First-principles data

1. (11-20)-oriented GeSiCSn surface (space group R3m, #160), 3.7 Å film: PBEsol electron affinity 4.12 eV
2. (11-20)-oriented Cd2AsCl surface (space group P3m1, #156), 4.5 Å film: RPBE electron affinity 3.41 eV
3. Si2GeSn (space group R3m), (11-20) surface, 8.2 Å film, hydrogen-capped: rSCAN electron affinity 3.34 eV
4. Na3Ag2Cl5 (space group Immm), (010) surface, 5.5 Å film: PBEsol electron affinity 3.06 eV
5. Bi4Sb2Te9 (space group C2/m, #12), sheet, 1 layer: PBE+D3(BJ) electron affinity 4.28 eV
6. orthorhombic germanium selenide, sheet, 1 layer: HSE06@PBE electron affinity 3.28 eV; vs lab value: GeSe (Pnma): electron affinity 4.27 eV (ionisation energy less the band gap)
7. WMoSe3Te (space group Pmn21, #31), sheet, 1 layer: PBE+D3(BJ) (remark: doubtful) electron affinity 3.92 eV
8. (100)-oriented t-hafnium oxide surface, 5.4 Å film: PBEsol electron affinity 2.10 eV; vs lab value: HfO2 (phase not stated): electron affinity 2.5 eV
9. BP, (110) film, about 10 Å thick, with As for the outermost P: HSE06@PBE electron affinity 4.32 eV
10. (11-20)-oriented Cd2SeTe surface (space group P3m1, #156), 9.1 Å film: PBE electron affinity 4.11 eV
11. MgSn3O4, sheet: r2SCAN (remark: doubtful) electron affinity 2.69 eV
12. PbSnI6 (space group R3, #146), sheet, 1 layer: rev-vdW-DF2 electron affinity 5.60 eV
13. (11-20)-oriented In2AlP2As surface (space group P3m1, #156), 6.2 Å film: HSE06@PBE electron affinity 4.45 eV
14. α-quartz SiO2 (space group P3221), (0001) surface, 5.4 Å film: PBEsol electron affinity 4.74 eV; vs lab value: SiO2 (amorphous): electron affinity 0.9 eV (300 K, approximate)
15. ZnSiO3 (space group C2/m), (100) surface, 5.9 Å film: AM05 electron affinity 4.06 eV
16. (11-20)-oriented wurtzite cadmium sulfide surface, 8.4 Å film: HSE06@PBE electron affinity 4.11 eV; vs lab value: CdS (P63mc): electron affinity 4.5 eV
17. (010)-oriented Li2AgCl3 surface (space group Immm, #71), 13.1 Å film: PBE electron affinity 2.63 eV
18. (110)-oriented α-tin surface (space group Fd-3m, #227), 9.4 Å film, hydrogen-capped: r2SCAN+rVV10 electron affinity 4.10 eV
19. (111)-oriented cubic strontium fluoride surface (space group Fm-3m, #225), 10.0 Å film: HSE06@PBE electron affinity 1.07 eV
20. alpha-SnS (space group Pnma), (010) surface, 6.0 Å film: PBE electron affinity 4.27 eV; vs lab value: SnS (Pnma): electron affinity 3.65 eV (single crystal, 300 K, XPS and IPES)
21. (110)-oriented CsKSnCl6 surface (space group F-43m, #216), 11.1 Å film: PBE electron affinity 4.57 eV
22. As4P3Br3 (space group Cm), sheet, 2 layers: LDA (remark: doubtful) electron affinity 4.85 eV
23. (110)-oriented half-Heusler VFeSb surface, 10.1 Å film: r2SCAN (remark: doubtful) electron affinity 4.27 eV
24. CdTe, (110) film, about 9 Å thick: HSE06@PBE electron affinity 3.71 eV